Computed values

PBE run on tetragonal YTaO₄ in P-4m2 (remark: doubtful) finished: m_e* = 0.70 mₑ
RPBE run on monoclinic AlScHf₂O₇ in C2 finished: calculated direct band gap = 4.305 eV
SevenNet-0 (machine-learned potential) run on orthorhombic Ta₂O₅ in Pmmn, -1.5% uniaxial strain parallel to [001] finished: energy relative to the unstrained structure = 5.684 meV/atom, uniaxial stress σ (positive in tension) = -9.560 GPa
PBEsol run on rhombohedral Al₃GaO₆ in R3, biaxial ε_∥ = +1%, (0001) plane finished: calculated band-gap energy = 4.6 eV; vs lab value: Al3GaO6 (alloy, R-3c): band gap 7.88 eV (film, XPS energy-loss onset)
PBE run on Cu2NiSn in Cmcm, -1% biaxial strain in the (001) plane finished: maximum first-shell Ni–neighbour separation r_max = 2.833 angstrom, perpendicular strain ε_⊥ along the (001) normal = 0.945 %
PBEsol run on hexagonal NbP in P-6m2, keeping the MoP lattice finished: frequency of the lowest Γ-point optical mode (negative values denote imaginary frequencies) = 426.9 cm-1
HSE06@PBE run on trigonal W₂MoO₉ in P-3m1, -1.5% uniaxial strain parallel to [0001] finished: calculated band-gap energy = 1.9 eV
PBE run on tetragonal LaNi₂As₂ in I4/mmm, at 1.5 GPa finished: length of lattice vector a = 4.137 angstrom, c lattice constant = 10.09 angstrom, mass per unit volume = 7.811 g/cm3, average nearest-neighbor distance ⟨d_NN⟩ = 2.546 angstrom, average distance from the La site to its 16 nearest neighbors = 3.242 angstrom; vs lab value: LaNi2As2 (tetragonal ThCr2Si2-type, I4/mmm) at ambient pressure: c = 9.93 Å (diffraction)
EAM (force field) run on orthorhombic W₃Mo₂ in Fmmm, biaxial ε_∥ = +2%, (001) plane finished: atomic volume = 16 Å³/atom
PBEsol run on monoclinic FeNbSe₄ in P2/m, at 1 GPa finished: density of states within about 0.2 eV of the Fermi energy = 0.642 states/eV per atom, largest local spin magnetic moment μ_spin = 0.000 μB
PBE+D3(BJ) run on cubic CdCl₂ in Fm-3m finished: ΔE relative to R-3m = 199.4 meV/atom
PBEsol run on delta-MoN in P6₃mc, -3% uniaxial strain parallel to [0001] finished: length of lattice vector a = 5.746 angstrom, c lattice constant = 5.454 angstrom, mass per unit volume = 9.366 g/cm3, average nearest-neighbor distance ⟨d_NN⟩ = 2.120 angstrom, shortest bond length from Mo to its first coordination sphere = 2.107 angstrom, maximum first-shell Mo–neighbour separation r_max = 2.182 angstrom; vs lab value: unstrained MoN (hexagonal): density 9.18 g/cm³ (theoretical (full) density); unstrained MoN (hexagonal, P63mc): a = 5.725, c = 5.608 Å (superstructure cell with doubled axes)